| crystal | space group | case | method | calculated VBM–CBM gap [eV] | experiment |
|---|---|---|---|---|---|
| BaPb3 | R-3m | - | PBEsol+D3(BJ) | 0.0 | band gap 0 eV (a metal, no gap) |
| VPt3Se6Te2 | P3m1 | +2% uniaxial strain along [11-20] | HSE06+D3(BJ) | 0.0 | - |
| CCl3F3Ge | C2/m | - | HSE06+D3 | 6.4 | - |
| AuO2Sr | C2/m | -1% uniaxial strain parallel to [010] | LDA | 1.5 | - |